Simulation summary

| Compound | Symmetry | Case | Functional | Remark | Result | experimental value |
|---|---|---|---|---|---|---|
| CuGaSnTe4 | I-4, #82 | - | MACE-MPA-0 (machine-learned potential) | - | atomic volume 32.0 Å^3/atom | - |
| AgNi7 | P4/mmm, #123 | - | vdW-DF-cx | - | average DOS within approximately ±0.2 eV of the Fermi level 1.552 states/eV per atom; spin polarization around the Fermi energy -76.75 %; largest local magnetic moment (spin contribution) 0.637 μB | - |
| CdCo2O3 | P3m1, #156 | - | MACE-MPA-0 (machine-learned potential) | not the ground state | G_VRH 25.73 GPa; modulus of elasticity (Hill average) 72.24 GPa; elastic stiffness coefficient c11 174.7 GPa; elastic stiffness coefficient c12 109.2 GPa; elastic stiffness coefficient c13 91.24 GPa; elastic stiffness coefficient c33 195.6 GPa | - |
| Zr3ZnC | Pm-3m, #221 | - | DFT (LDA) | - | enthalpy of formation -0.46 eV atom⁻¹ | - |
| CuAu-ordered GaAlN2 | P-4m2, #115 | +3.38% shear strain between [100] and [001] | DFT-PBEsol | - | frequency of the lowest Γ-point optical mode (negative values denote imaginary frequencies) 251.4 cm-1; isotropic average of the lattice thermal conductivity tensor at 300 K 130.2 W m⁻¹ K⁻¹; phonon thermal conductivity κph in the plane normal to c at 300 K 142.1 W m⁻¹ K⁻¹; average lattice thermal conductivity of the isotopically pure crystal at 300 K 138.6 W m⁻¹ K⁻¹ | - |
| Rb2NaIrCl6 | Fm-3m, #225 | - | DFT (r2SCAN) | - | hole effective mass (harmonic mean over directions) 2.341 m0 | - |
| Ga5As4Sb | R3m, #160 | - | WC | - | enthalpy of formation -0.27 eV atom⁻¹ | - |
| HfTiTa6Si4 | Amm2 | - | DFT-PBEsol | - | average DOS within approximately ±0.4 eV of the Fermi level 0.586 states/eV per atom; G_VRH 125.9 GPa; modulus of elasticity (Hill average) 314.0 GPa; maximum zone-centre phonon frequency ω_max of the modelled cell 437.1 cm-1; ΔE_mix vs. Fmm2 HfTa3Si2 and Fmm2 TiTa3Si2 0.442 meV atom⁻¹; Poisson's ratio (Voigt–Reuss–Hill average) 0.247 | - |
| In3Al2P2Sb3 | R3m, #160 | - | DFT (r2SCAN) | - | frequency of the lowest Γ-point optical mode (negative values denote imaginary frequencies) 29.30 cm-1 | - |
| BaCuSn3 | I4mm, #107 | - | SevenNet-0 (machine-learned potential) | - | atomic volume 27.5 Å^3/atom | - |
| Mo2RuAl3 | P63/mmc, #194 | on the lattice of Nb2RuAl3 | rev-vdW-DF2 | - | average DOS within approximately ±0.4 eV of the Fermi level 0.578 states/eV per atom | - |
| Hf3Zr | Pm-3m | - | DFT (LDA) | - | atomic volume 20.9 Å^3/atom | - |
| TiRhBi | F-43m | - | DFT (LDA) | - | calculated E_gap 0.71 eV | - |
| Hf2TaV3N6 | R32, #155 | - | DFT (r2SCAN) | - | average DOS within approximately ±0.4 eV of the Fermi level 0.421 states/eV per atom | - |
| Cd3HgS2Te2 | P3m1 | -1% uniaxial strain along [0001] | AM05 | - | calculated E_gap 0.00 eV | - |
| Bi4S4I3Cl | Cm, #8 | - | r²SCAN+D3(BJ) | - | enthalpy of formation -0.66 eV atom⁻¹ | - |
| CaPd2Al | Pmmn, #59 | - | DFT-PBEsol | - | atomic volume 19.5 Å^3/atom | - |
| RuRhPtAl3 | Amm2, #38 | +3% biaxial strain in the (001) plane | DFT (r2SCAN) | - | atomic volume 14.0 Å^3/atom | - |
| SnGe9 | Imm2, #44 | - | r²SCAN-L | - | average DOS within approximately ±0.4 eV of the Fermi level 0.033 states/eV per atom | - |
| MnRuP4 | P2/m, #10 | - | DFT-PBEsol | - | magnetization M 0.16 μ_B/atom | - |
| Cs2OsO2Cl4 | C2/m, #12 | - | BEEF-vdW | - | enthalpy of formation -1.43 eV atom⁻¹ | - |
| TeOF2 | Pca21 | - | HSE06+D3(BJ) | - | atomic volume 16.2 Å^3/atom | TeOF2 (P21): volume 15.07 Å³/atom (diffraction) |
| Al2In2PAs3 | C2/m | +3.6% biaxial strain in the (001) plane | hybrid DFT (HSE06) | - | atomic volume 20.9 Å^3/atom | - |
| AgAuIn2Bi2 | F222 | - | optB88-vdW | - | enthalpy of formation -0.02 eV atom⁻¹ | - |
| Si2MoVN4 | P3m1, #156 | - | LAK | - | average DOS within approximately ±0.2 eV of the Fermi level 0.257 states/eV per atom | - |
| MoCu | P21/m, #11 | - | hybrid DFT (HSE06) | - | calculated E_gap 0.00 eV | - |
| CsCd2BO3Cl2 | R32 | - | hybrid DFT (HSE06) | - | calculated E_gap 4.20 eV | - |
| ZnSbI | Cmcm | - | r²SCAN+rVV10 | - | enthalpy of formation -0.49 eV atom⁻¹ | - |
| Ca3Zn | Pm-3m, #221 | - | hybrid DFT (HSE06) | - | atomic volume 34.0 Å^3/atom | - |
| BaAuZn2Sn | I4mm, #107 | - | DFT (r2SCAN) | - | calculated E_gap 0.00 eV | - |
| MgYAu2Cd2 | P-3m1 | +1% biaxial strain in the (0001) plane | MS-PBEl | - | atomic volume 21.4 Å^3/atom | - |
| Hf2Zr2CN3 | P4mm, #99 | - | vdW-DF3-opt2 | - | average DOS within approximately ±0.2 eV of the Fermi level 0.297 states/eV per atom | - |